LAK gives LaSbS2Br2 (P21/c) a lattice parameter along the a axis of 8.899 Å, a unit-cell parameter b of 9.419 Å, a unit-cell parameter c of 18.045 Å and a lattice angle β of 103.95 deg.
PBE+D3 gives ZnCs2Ge3Te8 (P212121) a formation enthalpy of -0.37 eV atom⁻¹.
PBE0 gives γ-germanium nitride a stiffness matrix element C33 of 421 GPa, a stiffness matrix element C44 of 248 GPa and a stiffness matrix element C66 of 248 GPa.
r2SCANh gives strontium nitrate (Pa-3) (remark: of the electrons alone, at long wavelengths) a refractive index (RI) of 1.55 and a refractive index anisotropy (Δn) of 0.000. In the lab, it shows a refractive index of 1.59 (at 589 nm).
HSE06+D3 gives NaLuS2 (R-3m) a lattice parameter along the a axis of 3.839 Å and a unit-cell parameter c of 19.333 Å. In the lab, NaLuS2 (R-3m) shows a = 3.891, c = 19.85 Å (300 K, diffraction).
HSEsol gives aluminum oxyhydroxide (Pmn21) a B0 of 188 GPa. In the lab, it shows a bulk modulus of 162.9 GPa (single crystal, Brillouin scattering).
optB88-vdW predicts that fluorite-type lutetium dihydride has a formation enthalpy of -0.72 eV atom⁻¹. Experimentally, it has a formation enthalpy of -208 kJ/mol.
BEEF-vdW gives hexagonal dinickel phosphide a spin magnetic moment of Ni of 0.00 μB.
revPBE+D3 predicts that orthorhombic iodine (remark: of the electrons alone, at long wavelengths) has a refractive index (RI) of 3.86 and a refractive index anisotropy (Δn) of 3.38. When it is measured, the refractive index is 3.34 (at 1800 nm).
B3LYP gives dimolybdenum nitride (I41/amd) a net magnetization of 0.00 μB per atom.
vdW-DF3-opt2 predicts that L21 GaTiCo2 has a formation enthalpy of -0.53 eV atom⁻¹. In experiments on it, the formation enthalpy is -216.8 kJ/mol (powder, 298 K, high-temperature direct synthesis calorimetry).
SCAN predicts that double perovskite barium zinc tungstate has a computed bandgap of 3.43 eV.
PBE+D3 gives ZnSm2BaO5 (Pnma) a low-frequency dielectric constant of 24.1. Measurements on it find a static permittivity of 19.5 (ceramic, at microwave frequency).
revPBE gives alpha-tin monosulfide (Pnma) a low-frequency dielectric constant of 22.1. Experiment gives it a static permittivity of 32 (orthorhombic, distorted NaCl).
r2SCAN0 gives chernovite-(Y) (yttrium arsenate) a formation enthalpy of -2.67 eV atom⁻¹.
PBE0 predicts that Al3Na5F14 (P4/mnc) has an atomic volume of 11.8 A^3/atom. As measured, Al3Na5F14 (P4/mnc) has a volume of 11.63 Å³/atom (diffraction).
PBE0 gives chalcopyrite AgAlSe2 (I-42d) a lattice parameter along the a axis of 6.010 Å and a unit-cell parameter c of 10.971 Å. In the lab, it shows a = 5.968, c = 10.77 Å (chalcopyrite, 298 K).
HSE06 predicts that Pb3Sc5 (P63/mcm) has a lattice parameter along the a axis of 8.492 Å and a unit-cell parameter c of 6.188 Å. As measured, Pb3Sc5 (P63/mcm) has a = 8.467, c = 6.158 Å (diffraction).
r2SCAN0 predicts that Cr3B4 (Immm) has an atomic volume of 8.7 A^3/atom. In experiments on it, the volume is 8.20 Å³/atom (diffraction).
r2SCAN+D4 gives V2Ta Laves phase (Fd-3m) a stiffness matrix element C33 of 271 GPa, a stiffness matrix element C44 of 26.3 GPa and a stiffness matrix element C66 of 26.3 GPa.
PBE+D3 gives lithium hydroxide (P4/nmm) a computed bandgap of 4.36 eV.
PBE+U predicts that ureyite (CrNaSi2O6) has a net magnetization of 0.30 μB per atom.
vdW-DF3-opt2 gives zinc blende mercury selenide an atomic volume of 29.8 A^3/atom. In the lab, it shows a volume of 28.15 Å³/atom (diffraction).
LAK predicts that Hf2Au (I4/mmm) has a formation enthalpy of -0.40 eV atom⁻¹.